Pt2PdNiGe4 (Pm), at 4.5 GPa by WC -> V/N 15.2 Å³ per atom
YSbTe4 (P-6m2) by GGA-PBEsol -> V/N 32.0 Å³ per atom
chromium indium fluoride CrInF5 (Immm) by MACE-MPA-0 (machine-learned potential) -> V/N 16.0 Å³ per atom
cobalt nickel boride CoNi3B2 (Fmm2) by SevenNet-l3i5 (machine-learned potential) -> V/N 8.7 Å³ per atom
CoCu2 (P-3m1) by EAM (force field) -> V/N 11.6 Å³ per atom
CdSnO3 (R32), +2% biaxial strain in the (11-20) plane by GGA-PBE -> V/N 13.8 Å³ per atom
cobalt sulfide Co3S4 (Fd-3m), +1% biaxial strain in the (001) plane by GGA-PBE -> V/N 14.4 Å³ per atom [expt.: unstrained Co3S4 (Fd-3m): volume 14.84 Å³/atom (diffraction)]
Ga4PSb3 (Cm) by GGA-PBEsol -> V/N 26.3 Å³ per atom
ZnSiSb2 (P3m1), +1.2% uniaxial strain along [0001] by GGA-PBE -> V/N 28.8 Å³ per atom
aluminum selenide Al2Se3 (P61) by PET-OMAD-S (machine-learned potential) -> V/N 24.2 Å³ per atom [expt.: Al2Se3 (Cc): volume 24.63 Å³/atom (diffraction)]
Ge3Sn3N8 (P-6) by PET-OMAD-S+D3(BJ) (machine-learned potential) -> V/N 13.7 Å³ per atom
HgCd2SeTe2 (P3m1) by GGA-PBEsol -> V/N 32.4 Å³ per atom